DFT results

Q: What does HSE06@PBE give for a sheet of GeP (-2.4% biaxial strain in its plane)?
A: The calculated lowest direct band-gap energy E_dir is 2.329 eV.

Q: What does mBJ give for ScLaZnO₄ [I4mm]?
A: The calculated lowest direct band-gap energy E_dir is 1.750 eV.

Task: estimate the HSE06@PBE result for AlB₂N₂P [P3m1].
Answer: calculated lowest direct band-gap energy E_dir 2.241 eV

Task: estimate the PBE0 result for LiSbTi₂S₆ [R3] (+1.5% uniaxial strain along [0001], other dimensions held).
Answer: calculated lowest direct band-gap energy E_dir 1.985 eV

Q: What does HSE06@PBE give for In2AlN3 [Cmc21]?
A: The calculated lowest direct band-gap energy E_dir is 2.001 eV.

Task: estimate the HSE06@PBE result for zinc-blende indium monophosphide [F4̄3m] (-2% biaxial strain in the (001) plane).
Answer: calculated lowest direct band-gap energy E_dir 1.121 eV
In experiments on unstrained InP (zincblende, F-43m), the band gap is 1.34 eV (300 K, direct).

Q: What does r2SCAN+rVV10 give for MgGaInO₄ [R3m]?
A: The calculated lowest direct band-gap energy E_dir is 2.548 eV.

Q: What does revTPSS give for AlB₅As₆ [Amm2] (remark: doubtful: the gap is so narrow that the bands may be crossed or inverted)?
A: The calculated lowest direct band-gap energy E_dir is 0.334 eV.

Task: estimate the PBE result for Fe₂BiLaO₆ [R3] (+2% biaxial strain in the (0001) plane).
Answer: calculated lowest direct band-gap energy E_dir 0.841 eV
Experiment gives unstrained Fe2BiLaO6 (orthorhombic perovskite, Pnma) a band gap of 2.17 eV (ceramic, UV-Vis-NIR diffuse reflectance).

Task: estimate the r²SCAN result for Ag2GaAlS4 [I-4].
Answer: calculated lowest direct band-gap energy E_dir 1.970 eV

Q: What does HSE06@PBE give for NbTaK₂O₆ [R3m]?
A: The calculated lowest direct band-gap energy E_dir is 3.855 eV.

Q: What does PBE0@PBE give for Mg2SSe [P3m1] (+1% uniaxial strain along [0001])?
A: The calculated lowest direct band-gap energy E_dir is 4.460 eV.

Q: What does HSE06 give for tungsten(IV) sulfide [P6₃/mmc] (-1% biaxial strain in the (0001) plane)?
A: The calculated lowest direct band-gap energy E_dir is 2.568 eV.
Measurements on WS2 (P63/mmc) find a smallest direct gap of 1.97 eV (roughly, as the A exciton's energy, at an unstated temperature, by spectroscopic ellipsometry, on exfoliated multilayer flakes).

Task: estimate the HSE06 result for disodium selenate [Fddd] (+1.6% uniaxial strain along [001]).
Answer: calculated lowest direct band-gap energy E_dir 5.307 eV

Task: estimate the GW (G₀W₀@PBE) result for Mg₂PCl [P3m1].
Answer: calculated lowest direct band-gap energy E_dir 2.856 eV

Task: estimate the r²SCAN result for lanthanum mononitride [P6₃mc] (on the lattice of AcN).
Answer: calculated lowest direct band-gap energy E_dir 1.959 eV